{"formula": "galena (lead monosulfide)", "case": "+0.75% biaxial strain parallel to (001)", "xc": "PET-OMat-S (machine-learned potential)", "remark": "without LO-TO splitting", "top zone-centre optical mode [1/cm]": 44, "experimental value": "unstrained PbS (Fm-3m): highest zone-centre phonon 65 cm⁻¹ (at 300 K)"}
{"formula": "hafnium zirconate", "sg": "Cmmm", "case": "under an applied pressure of 8 GPa", "xc": "PBEsol", "remark": "without LO-TO splitting", "top zone-centre optical mode [1/cm]": 825}
{"formula": "rock-salt zinc monoxide", "case": "+2% (111) biaxial strain, out-of-plane dimension fixed", "xc": "PBE", "remark": "without LO-TO splitting", "top zone-centre optical mode [1/cm]": 170, "experimental value": "unstrained ZnO (P63mc): highest zone-centre phonon 551.7 cm⁻¹ (single crystal, 10 K, inelastic neutron scattering)"}
{"formula": "Au3 Rb1 Se2", "sg": "P-3m1", "xc": "PBEsol", "remark": "without LO-TO splitting", "top zone-centre optical mode [1/cm]": 248}
{"formula": "Al2 As1 P1", "sg": "R3m", "case": "+2.4% (0001) biaxial strain, out-of-plane dimension fixed", "xc": "PBEsol", "remark": "without LO-TO splitting", "top zone-centre optical mode [1/cm]": 400}
{"formula": "Al1 In1 P2", "sg": "P-4m2", "case": "+1.6% (001) biaxial strain, out-of-plane dimension fixed", "xc": "GFN1-xTB (tight binding)", "remark": "without LO-TO splitting", "top zone-centre optical mode [1/cm]": 339}
{"formula": "As3 Ga3 In1 Sb1", "sg": "Cm", "xc": "GFN1-xTB (tight binding)", "remark": "without LO-TO splitting", "top zone-centre optical mode [1/cm]": 243}
{"formula": "BeCl2", "sg": "P-3m1", "xc": "PBE+D3(BJ)", "remark": "without LO-TO splitting", "top zone-centre optical mode [1/cm]": 528}